Simulation summary

## InScO$_3$ (No. 194)
DFT (LDA) results
V/N: 12 Å³ per atom

## H$_4$FeNiO$_4$ (No. 10)
optB86b-vdW results
remark: doubtful: it includes the strain energy of another functional's geometry
ΔE$_f$: -0.9 eV atom⁻¹

## ScSb$_3$Se$_2$Te$_4$, two-dimensional structure
DFT-PBEsol results
remark: doubtful
VBM depth below vacuum: 4.9 eV

## β-molybdenum disilicide (No. 180), +2.4% [1$\bar{1}$00] uniaxial strain, lateral dimensions fixed
PET-OMAD-S (machine-learned potential) results
remark: without LO-TO splitting
highest-frequency Γ mode without LO–TO splitting: 396 cm^-1
experiment: unstrained MoSi2 (I4/mmm): highest zone-centre phonon = 440 cm⁻¹ (Raman scattering)

## V$_7$AgO$_{12}$ (No. 12)
PBE+U results
maximum atom-resolved spin moment: 1.910 Bohr magnetons

## CuSn$_4$ (No. 139)
revPBE results
theoretical energy band gap: 0.0 eV

## TlAlSSe (No. 123)
DFT-PBE results
ΔE$_f$: -0.2 eV atom⁻¹

## TiMo$_7$ (No. 12), -3% [001] uniaxial strain, lateral dimensions fixed
DFT (r2SCAN) results
average nearest-neighbor distance: 2.634 Å
minimum first-shell distance around Mo: 2.626 Å
maximum distance from Mo to its first-shell neighbors: 2.741 Å

## silicon carbide (No. 187)
DFT-PBE results
V/N: 9 Å³ per atom
experiment: SiC (R3m): volume = 10.36 Å³/atom (diffraction)

## BaPbSn$_2$O$_6$ (No. 38), -0.5% equibiaxial strain in (001)
DFT (r2SCAN) results
remark: doubtful
hole conductivity effective mass (directional harmonic mean): 1.417 m₀

## barium manganese arsenide (No. 139)
LAK results
maximum atom-resolved spin moment: 3.822 Bohr magnetons
experiment: ordered moment = 3.9 μB (ThCr2Si2 type, for Mn)

## AuAlO2 (P4/mmm)
r²SCAN+D3(BJ) results
theoretical energy band gap: 0.0 eV

## Al$_2$Cu (No. 164), -2% equibiaxial strain in (0001)
DFT (LDA) results
density of states within about 0.2 eV of the Fermi energy: 0.210 states/eV per atom
mean magnitude of the group velocity on the Fermi surface: 11.11 10⁵ m/s
strain energy E$_s$: 7.530 meV atom⁻¹
average in-plane normal stress (+ tensile, − compressive): -4.169 GPa

## InGaAl2N4 (P3m1), +2% biaxial strain in the (11-20) plane
DFT-PBEsol results
conduction-band effective mass: 0.20 m₀

## Hf$_3$CN (No. 160)
PET-OMAD-S (machine-learned potential) results
elastic constant C$_{44}$: 81.80 GPa
Hill-averaged Poisson ratio: 0.256
v$_L$ (polycrystal): 4.867 km/s
shear sound speed (polycrystalline): 2.788 km/s
Debye characteristic temperature from elastic data: 381.8 K

## ScSbCo2O6 (R3)
PBE+U results
net magnetization: 0.0 μB/atom